DFT results

Within PET-MAD-S 1.6 (machine-learned potential), orthorhombic CoGe2 (Cmce) (+3% (100) biaxial strain) (remark: without LO-TO splitting) is found to have a highest phonon wavenumber at q = 0 (without LO–TO splitting) of 260 1/cm.
cubic RuTa2Ti (F-43m) (P = 9 GPa) was studied in PBEsol (remark: without LO-TO splitting), where its highest phonon wavenumber at q = 0 (without LO–TO splitting) equals 274 1/cm.
Within PBEsol, rhombohedral MoGeO2 (R-3m) (under uniaxial strain of -2% in the [11-20] direction) (remark: without LO-TO splitting) is found to have a highest phonon wavenumber at q = 0 (without LO–TO splitting) of 589 1/cm.
SrLaInSn (F-43m) was studied in r2SCAN (remark: without LO-TO splitting), where its highest phonon wavenumber at q = 0 (without LO–TO splitting) equals 121 1/cm.
Within HSE06, orthorhombic AlGa3P2Sb2 (Cmm2) (uniaxial [001] strain of +4.5%, laterally clamped) (remark: without LO-TO splitting) is found to have a highest phonon wavenumber at q = 0 (without LO–TO splitting) of 367 1/cm.
Within AM05, A15 V3Ge (Pm-3n) (remark: without LO-TO splitting) is found to have a highest phonon wavenumber at q = 0 (without LO–TO splitting) of 279 1/cm.
monoclinic CdPbBr2I2 (C2/m) (+1.12% [010]/[001] shear strain) was studied in r2SCAN+D3(BJ) (remark: without LO-TO splitting), where its highest phonon wavenumber at q = 0 (without LO–TO splitting) equals 136 1/cm.
AgSn3 (P4/mmm) was studied in HSEsol+SOC (remark: without LO-TO splitting), where its highest phonon wavenumber at q = 0 (without LO–TO splitting) equals 106 1/cm.
Ag4Zn (Immm) was studied in PET-MAD-S 1.6 (machine-learned potential) (remark: without LO-TO splitting), where its highest phonon wavenumber at q = 0 (without LO–TO splitting) equals 157 1/cm.
Within BEEF-vdW, HfPtPd2 (P4/mmm) (remark: without LO-TO splitting) is found to have a highest phonon wavenumber at q = 0 (without LO–TO splitting) of 191 1/cm.
Within PET-OMat-S (machine-learned potential), Cu10InSn (C2/m) (remark: without LO-TO splitting) is found to have a highest phonon wavenumber at q = 0 (without LO–TO splitting) of 232 1/cm.
Within Stillinger-Weber (force field), rhombohedral Zn5S2Se2Te (R3m) (+3% biaxial strain parallel to (10-10), zero out-of-plane strain) (remark: without LO-TO splitting) is found to have a highest phonon wavenumber at q = 0 (without LO–TO splitting) of 406 1/cm.
Within HSE06, tetragonal InBa5 (P4/mmm) (+2.4% biaxial strain parallel to (100), zero out-of-plane strain) (remark: without LO-TO splitting) is found to have a highest phonon wavenumber at q = 0 (without LO–TO splitting) of 75 1/cm.
tetragonal Zn2Hg2CdTe5 (I-4m2) was studied in HSE06 (remark: without LO-TO splitting), where its highest phonon wavenumber at q = 0 (without LO–TO splitting) equals 179 1/cm.
FeTe (P63/mmc) (on the lattice of PdTe) was studied in PBEsol (remark: without LO-TO splitting), where its highest phonon wavenumber at q = 0 (without LO–TO splitting) equals 147 1/cm.
Within PET-OMat-S (machine-learned potential), orthorhombic Al2ScN3 (Imm2) (remark: without LO-TO splitting) is found to have a highest phonon wavenumber at q = 0 (without LO–TO splitting) of 665 1/cm.
orthorhombic NbAlO4 (Pnc2) (under uniaxial strain of +1.6% in the [100] direction) was studied in HSE06 (remark: without LO-TO splitting), where its highest phonon wavenumber at q = 0 (without LO–TO splitting) equals 892 1/cm.
tetragonal GaYCu2Se4 (I-42m) was studied in r2SCAN (remark: without LO-TO splitting), where its highest phonon wavenumber at q = 0 (without LO–TO splitting) equals 247 1/cm.
orthorhombic Cd3MgBa2Ge4 (C222) (+0.5% (001) biaxial strain) was studied in r2SCAN (remark: without LO-TO splitting), where its highest phonon wavenumber at q = 0 (without LO–TO splitting) equals 237 1/cm.
Cs2PtF4Cl2 (I4/mmm) was studied in WC (remark: without LO-TO splitting), where its highest phonon wavenumber at q = 0 (without LO–TO splitting) equals 554 1/cm.
Within optB88-vdW, TiAl3-type Pd3In (I4/mmm) (remark: without LO-TO splitting) is found to have a highest phonon wavenumber at q = 0 (without LO–TO splitting) of 196 1/cm.
Within HSE06, YTa2Rh3 (P4/mmm) (remark: without LO-TO splitting) is found to have a highest phonon wavenumber at q = 0 (without LO–TO splitting) of 194 1/cm.
Within HSE06, rhombohedral MoVF6 (R-3) (under uniaxial strain of +2.25% in the [11-20] direction) (remark: without LO-TO splitting) is found to have a highest phonon wavenumber at q = 0 (without LO–TO splitting) of 629 1/cm.
Within PET-MAD-S 1.6 (machine-learned potential), tetragonal K2NaBr3 (I4/mmm) (remark: without LO-TO splitting) is found to have a highest phonon wavenumber at q = 0 (without LO–TO splitting) of 141 1/cm.
Within r2SCAN, orthorhombic K2CsBr3 (Immm) (P = 4 GPa) (remark: without LO-TO splitting) is found to have a highest phonon wavenumber at q = 0 (without LO–TO splitting) of 167 1/cm.
Within PBEsol, trigonal GaLiTe2 (P3m1) (remark: without LO-TO splitting) is found to have a highest phonon wavenumber at q = 0 (without LO–TO splitting) of 339 1/cm. Experimentally, GaLiTe2 (I-42d) has a highest zone-centre phonon of 340 cm⁻¹ (Raman and infrared spectra).
Within r2SCAN, tetragonal Rh4TiAl3 (P4/mmm) (remark: without LO-TO splitting) is found to have a highest phonon wavenumber at q = 0 (without LO–TO splitting) of 377 1/cm.
Within PBEsol, monoclinic MoNbSi4 (C2/m) (P = 1.5 GPa) (remark: without LO-TO splitting) is found to have a highest phonon wavenumber at q = 0 (without LO–TO splitting) of 400 1/cm.
tetragonal GaInIr2 (P4/mmm) was studied in MACE-MPA-0 (machine-learned potential) (remark: without LO-TO splitting), where its highest phonon wavenumber at q = 0 (without LO–TO splitting) equals 204 1/cm.
Within r2SCAN, monoclinic Mg2Se3O (P2_1) (keeping the Mg2S3O lattice) (remark: without LO-TO splitting) is found to have a highest phonon wavenumber at q = 0 (without LO–TO splitting) of 527 1/cm.
orthorhombic AlKSeTe (I2_12_12_1) (uniaxial [010] strain of +3.6%, laterally clamped) was studied in r2SCAN (remark: without LO-TO splitting), where its highest phonon wavenumber at q = 0 (without LO–TO splitting) equals 370 1/cm.
cubic K2SF6 (Fm-3m) was studied in PBEsol (remark: without LO-TO splitting), where its highest phonon wavenumber at q = 0 (without LO–TO splitting) equals 536 1/cm.